Computed values

Ba3Si6N2O12 in P-3, #147, +2% strain applied along the [1-100] axis by DFT-r2SCAN (remark: doubtful) -> hole effective mass mh* harmonically averaged over directions 1.942 m_e
ZrGeSi2O8 in R3m, #160 by DFT-PBE -> E_f -2.57 eV atom⁻¹
ordered Zr0.5Ti0.5V2Si6 in P2, #3 by DFT-r2SCAN -> E_f -0.43 eV atom⁻¹
PtZrSi in F-43m, #216 by DFT (LDA) -> atomic volume 18.4 A^3/atom [experiment: PtZrSi (Pnma): volume 16.17 Å³/atom (295 K, diffraction)]
Nb3VC3Si in P3m1 by DFT-PBE -> length of lattice vector a 3.130 Å, c lattice constant 22.72 Å, mass density 6.786 g cm⁻³, avg. NN distance rNN 2.228 Å
NaMgAs in P4/nmm, -2.4% biaxial strain in the (001) plane by PBE+D3(BJ) -> calculated Eg^dir 1.208 eV
α-ThSi2-type CaSi2 by DFT-PBEsol -> out-of-plane (c-axis) ρλ product 30.34 10⁻¹⁶ Ω m²
Fe2BiAlO6 in R3, #146, +3% strain applied along the [0001] axis by DFT-PBEsol -> atomic volume 11.0 A^3/atom